We ran HSE06+D3(BJ) on triclinic BrCl3CsOTa (space group P1) and found that its average volume per atom is 26.5 Å^3/atom.

Experiment gives Ni2B (I4/mcm) a volume of 8.82 Å³/atom (diffraction). When tetragonal nickel boride Ni2B (space group I4/mcm) is calculated with CHGNet 0.3.0 (machine-learned potential), the average volume per atom is 8.7 Å^3/atom.

When Fe8Co2SnGe (space group I4/mmm) is calculated with r²SCAN, the average volume per atom is 12.6 Å^3/atom.

We ran AM05 on hexagonal Ca-Sc compound CaSc3 (space group P-6m2) and found that its average volume per atom is 26.9 Å^3/atom.

We ran r²SCAN on monoclinic indium gallium aluminum nitride InGaAlN3 (space group Cm) and found that its average volume per atom is 12.3 Å^3/atom.

We ran LDA on orthorhombic tin lead silicide Sn3Pb2Si3 (space group Amm2) (at 1 gigapascals) and found that its average volume per atom is 28.8 Å^3/atom.

We ran HSE12 on HfNbSiN (space group R3m) and found that its average volume per atom is 14.3 Å^3/atom.

We ran PET-OMat-S (machine-learned potential) on ilmenite-type ZnGeO3 (space group R-3) (-1.5% biaxial strain in the (11-20) plane) and found that its average volume per atom is 10.1 Å^3/atom.

When monoclinic GaIn3S3Te (space group Pm) ((001) plane strained biaxially by +1%) is calculated with PET-MAD-S 1.6 (machine-learned potential), the average volume per atom is 26.4 Å^3/atom.

We ran PET-OMat-S (machine-learned potential) on orthorhombic osmium antimonide OsSb4 (space group C222_1) and found that its average volume per atom is 26.3 Å^3/atom.

We ran r²SCAN on trigonal copper cadmium zinc sulfide Cu3CdZn2S6 (space group P3m1) and found that its average volume per atom is 19.2 Å^3/atom.

When monoclinic BiGeO5Sb (space group Cm) (+2.4% strain applied along the [001] axis) is calculated with CHGNet 0.3.0+D3(BJ) (machine-learned potential), the average volume per atom is 14.2 Å^3/atom.

We ran rSCAN on hexagonal BrF2Na (space group P6_3/mmc) (-0.5% strain applied along the [0001] axis) and found that its average volume per atom is 17.7 Å^3/atom.

We ran r²SCAN on LiCa4Al3N6 (space group Im-3m) and found that its average volume per atom is 15.9 Å^3/atom.

When SiGe4C (space group P3m1) is calculated with PBEsol, the average volume per atom is 18.6 Å^3/atom.

When orthorhombic PRbS3 (space group Immm) is calculated with PBEsol, the average volume per atom is 27.0 Å^3/atom.

When tetragonal Fe-Cd-Ag compound FeCd2Ag (space group P4/mmm) ((001) plane strained biaxially by +2%) is calculated with r²SCAN, the average volume per atom is 17.5 Å^3/atom.

Experiment gives BaC2MgO6 (R32) a volume of 12.19 Å³/atom (diffraction). When rhombohedral BaC2MgO6 (space group R-3) is calculated with OFR2, the average volume per atom is 12.0 Å^3/atom.

We ran GFN1-xTB (tight binding) on trigonal AlAs2Ga2P (space group P3m1) (at 8 gigapascals) and found that its average volume per atom is 20.6 Å^3/atom.

We ran WC on Mg2PbHgTe4 (space group P3m1) and found that its average volume per atom is 37.4 Å^3/atom.

We ran PBEsol on triclinic indium gold bismuth antimonide In3Au6Bi2Sb (space group P1) and found that its average volume per atom is 22.1 Å^3/atom.

We ran HSE06 on tetragonal P2Si2TaV (space group P4mm) and found that its average volume per atom is 13.9 Å^3/atom.

We ran HSE06 on TaCo3Zn2 (space group P4/mmm) (remark: doubtful: the cell isn't fully relaxed) and found that its average volume per atom is 14.0 Å^3/atom.

We ran PET-OMAD-S (machine-learned potential) on tetragonal La-Sc-Ga compound LaSc2Ga3 (space group P4/mmm) and found that its average volume per atom is 20.3 Å^3/atom.